DFT results

At the PBEsol level, PtPd$_2$Ga in Fmmm shows a volume of 14.6 Å³ per atom.

According to MACE-MPA-0 (machine-learned potential), La$_2$OTe$_2$ in Ibam has a volume of 28.3 Å³ per atom.

At the HSE06 level, Na$_3$NbS$_2$Se$_2$ in Fmm2 shows a volume of 24.9 Å³ per atom.

At the HSE06 level, Co2RhNi3Mg6 in Immm (-2% biaxial strain in the (001) plane) shows a volume of 13.3 Å³ per atom.

According to PET-OMat-S (machine-learned potential), ordered In$_{0.8}$Al$_{0.2}$N in R3m (under uniaxial strain of -3% in the [1$\bar{1}$00] direction) has a volume of 14.8 Å³ per atom.

At the HISS+SOC level, MgSc$_3$Ir$_2$ in P4/mmm shows a volume of 19.5 Å³ per atom.

At the LDA level, ordered VCoSi$_{0.75}$Ge$_{0.25}$ in P$\bar{4}$3m shows a volume of 12.7 Å³ per atom.

In experiments on unstrained SiO2 (P3121), the volume is 12.56 Å³/atom (diffraction). According to r2SCAN, SiO$_2$ in P2$_1$/c (biaxially strained by +0.75% in the (100) plane) has a volume of 14.8 Å³ per atom.

At the r2SCAN level, ordered CaS$_{0.5}$Se$_{0.5}$ in R$\bar{3}$m shows a volume of 24.7 Å³ per atom.

According to vdW-DF2, SrHfV$_2$O$_8$ in C2/m (under uniaxial strain of +1.5% in the [001] direction) has a volume of 16.4 Å³ per atom.

According to r2SCAN, BAl3P3As in P3m1 has a volume of 19.0 Å³ per atom.

In the lab, unstrained Sc2Si2O7 (C2/m) shows a volume of 11.47 Å³/atom (diffraction). At the MS1 level, thortveitite (Sc2Si2O7) in C2/m (-2.4% biaxial strain in the (001) plane) shows a volume of 11.4 Å³ per atom.

At the r2SCAN level, Ag2MnPbTe4 in I-42m shows a volume of 33.7 Å³ per atom.

At the PBEsol level, BaMgCu2P2 in P-3m1 shows a volume of 18.2 Å³ per atom.

At the PET-OMat-S+D3(BJ) (machine-learned potential) level, As$_4$Se$_3$ in Pnma shows a volume of 26.8 Å³ per atom.

At the HSE06 level, BaAgZn$_2$Ga in Imm2 (at a pressure of 1 GPa) shows a volume of 22.8 Å³ per atom.

At the PBEsol+D3 level, ZnIn$_3$AsSe$_4$ in P1 shows a volume of 26.3 Å³ per atom.

According to HSE06, YMoO$_3$ in Pnma (remark: not the ground state) has a volume of 12.2 Å³ per atom.

At the rVV10 level, Ge3Si in Pmma (-3% biaxial strain in the (010) plane) shows a volume of 22.2 Å³ per atom.

According to vdW-DF-C09, SnPbW$_2$S$_8$ in P1 has a volume of 20.7 Å³ per atom.

According to PBEsol, Hg$_4$LaCd in P4/mmm has a volume of 23.9 Å³ per atom.

According to HSE06, K$_2$SnH$_6$ in Fm$\bar{3}$m has a volume of 15.8 Å³ per atom.

According to PBEsol, TiNbWAl in P4mm (at a pressure of 2.5 GPa) has a volume of 15.9 Å³ per atom.

Experimentally, AgFeS2 (I-42d) has a volume of 20.62 Å³/atom (diffraction). According to HSE06, AgFeS$_2$ in I$\bar{4}$ has a volume of 21.4 Å³ per atom.